HSE06@PBE predicts that Ga2AlN3 in No. 36 (biaxial ε∥ = -1.6%, (001) plane) has a theoretical minimum direct band gap of 4.072 eV. Experiment gives Ga2AlN3 (alloy, P63mc) a band gap of 4.09 eV (film, photoluminescence peak).

DFT (PBEsol) gives cubic TlBr in No. 221 a theoretical minimum direct band gap of 1.589 eV. In the lab, it shows a smallest direct gap of 3.05 eV (optical).

HSE06@PBE gives Al3Sb2Bi in No. 119 a theoretical minimum direct band gap of 1.221 eV.

DFT (PBEsol) predicts that CuAuClI in Pmm2 (remark: doubtful: the gap is so narrow that the bands may be crossed or inverted) has a theoretical minimum direct band gap of 0.098 eV.

PBE+U gives V2MnCoP2 in No. 160 a theoretical minimum direct band gap of 0.648 eV.

hybrid DFT (HSE06) gives MgCr2O4 in No. 141 (biaxial ε∥ = +3%, (001) plane) a theoretical minimum direct band gap of 4.404 eV and a largest single-site spin moment (m_max) of 2.867 μ_B. Experimentally, MgCr2O4 (Fd-3m) has a band gap of 2.98 eV (nanostructure). Experimentally, unstrained MgCr2O4 (I41/amd) has an ordered moment of 2.08 μB (for Cr, neutron diffraction).

HSE06@PBE predicts that AlB2N3 in No. 12 (under an applied pressure of 1 GPa) has a theoretical minimum direct band gap of 4.481 eV.

PBE+rVV10L predicts that h-BN in No. 194 has a theoretical minimum direct band gap of 3.734 eV. In experiments on BN (hexagonal (h-BN), P63/mmc), the smallest direct gap is 6.4 eV (film, 300 K, photocurrent spectroscopy).

GW (G₀W₀@PBE) gives h-ScN a theoretical minimum direct band gap of 2.236 eV. Measurements on ScN (rock-salt, Fm-3m) find a smallest direct gap of 2.1 eV.

LDA (VWN) predicts that LaLuO3 in No. 156 (biaxial ε∥ = +2.4%, (0001) plane) has a theoretical minimum direct band gap of 4.119 eV. In experiments on LaLuO3 (Pnma), the optical gap is 5.6 eV (at an unstated temperature, on a single crystal).

hybrid DFT (HSE06) predicts that an ultrathin sheet of GeSb2SeTe3 (in-plane εxx = εyy = -1.2%) has a theoretical minimum direct band gap of 0.785 eV.

PW91 predicts that AlCl2 in No. 52 (lattice fixed to that of GaCl2) has a theoretical minimum direct band gap of 3.386 eV.

PBE0 predicts that InGaAlP3 in P3m1 has a theoretical minimum direct band gap of 2.734 eV.

WC gives InSe in No. 140 (lattice fixed to that of InTe) a theoretical minimum direct band gap of 0.257 eV. Experimentally, unstrained InSe (rhombohedral, R3m) has a smallest direct gap of 1.35 eV.

HSE06@PBE gives ordered Ba0.5Sr0.5ZrO3 in No. 63 (biaxial ε∥ = -0.8%, (001) plane) a theoretical minimum direct band gap of 5.259 eV.

HSE06@PBE predicts that SnSi5C6 in R3 has a theoretical minimum direct band gap of 3.568 eV.